Simulation summary

Calculations on CuLi₇ [C2/m] with r²SCAN (remark: doubtful) yield a lattice constant a of 10.07 Å.

Calculations on MnAs₂O₆ [P3̄1m] (parallel (FM) spin order) with GGA-PBEsol yield a lattice constant a of 4.838 Å, a lattice constant c of 4.651 Å, a density of 5.299 g/cm³ and a mean distance to the nearest neighbour of 1.891 Å. Experimentally, MnAs2O6 (P-31m) has a = 4.796, c = 4.692 Å (neutron powder diffraction).

With HSE, we obtain for CsRb3Pd2H8 [P-4] a lattice constant a of 5.982 Å, a lattice constant c of 8.750 Å, a density of 3.237 g/cm³, a mean distance to the nearest neighbour of 2.041 Å, a shortest distance from Cs to its first shell of neighbours of 3.049 Å and a longest distance from Cs to its first shell of neighbours of 3.189 Å.

With r²SCAN, we obtain for La2FeAlO6 [C2/m] (+2% biaxial strain in the (001) plane) a lattice constant a of 9.639 Å, a lattice constant b of 5.556 Å, a lattice constant c of 5.486 Å, a density of 6.404 g/cm³, a mean distance to the nearest neighbour of 2.026 Å and a shortest distance from La to its first shell of neighbours of 2.397 Å.

With r²SCAN, we obtain for ScLu₃Sb₄ [Pm3̄m] (+3% axial strain in the [111] direction) a lattice constant a of 6.054 Å, a density of 7.919 g/cm³, a mean distance to the nearest neighbour of 3.027 Å, a shortest distance from Sc to its first shell of neighbours of 3.027 Å, a longest distance from Sc to its first shell of neighbours of 3.027 Å and a mean transverse strain of -0.985 %.

With r²SCAN, we obtain for Hg₃MgSe₃Te [P3m1] (-1.5% equibiaxial strain in (112̄0)) a lattice constant a of 4.381 Å, a lattice constant c of 14.15 Å, a density of 6.883 g/cm³, a mean distance to the nearest neighbour of 2.652 Å, a shortest distance from Te to its first shell of neighbours of 2.775 Å and a longest distance from Te to its first shell of neighbours of 2.827 Å.

With r²SCAN, we obtain for ordered Sc₂S₀.₅Se₂.₅ [C2/m] (+1.6% axial strain in the [100] direction) a lattice constant a of 16.90 Å, a lattice constant b of 3.812 Å, a lattice constant c of 7.710 Å, a density of 4.189 g/cm³, a mean distance to the nearest neighbour of 2.640 Å and a shortest distance from Sc to its first shell of neighbours of 2.581 Å.

Calculations on Zn2PN3 [Cmc21] (+1.2% uniaxial strain along [100]) with HSE yield a lattice constant a of 9.474 Å, a lattice constant b of 5.443 Å, a lattice constant c of 4.910 Å, a density of 5.345 g/cm³, a mean distance to the nearest neighbour of 1.758 Å and a shortest distance from P to its first shell of neighbours of 1.610 Å. Measurements on Zn2PN3 (Cmc21) find a = 9.418, b = 5.44, c = 4.948 Å (powder X-ray diffraction, on the paper's own axes).

Calculations on GaPt₂Hg₂ [Immm] with r²SCAN yield a lattice constant a of 3.990 Å, a lattice constant b of 5.591 Å, a lattice constant c of 8.492 Å, a density of 15.10 g/cm³, a mean distance to the nearest neighbour of 2.652 Å and a shortest distance from Pt to another atom of 2.471 Å.

With r²SCAN, we obtain for GaIn₆P₂Sb₅ [R3m] (under 1.5 GPa) a lattice constant a of 4.424 Å, a lattice constant c of 76.16 Å, a density of 5.516 g/cm³, a mean distance to the nearest neighbour of 2.662 Å, a shortest distance from Sb to its first shell of neighbours of 2.757 Å and a longest distance from Sb to its first shell of neighbours of 2.814 Å.

With r²SCAN, we obtain for VSrSbO₆ [P1] a lattice constant a of 3.840 Å, a lattice constant b of 5.154 Å, a lattice constant c of 7.294 Å, a density of 4.725 g/cm³ and a mean distance to the nearest neighbour of 1.908 Å.

With r²SCAN, we obtain for gallium bismuthide (GaBi) [I4/m] (under 2 GPa) a lattice constant a of 11.20 Å, a lattice constant c of 3.208 Å, a density of 9.207 g/cm³, a mean distance to the nearest neighbour of 2.875 Å, a shortest distance from Bi to its first shell of neighbours of 2.966 Å and a longest distance from Bi to its first shell of neighbours of 3.827 Å.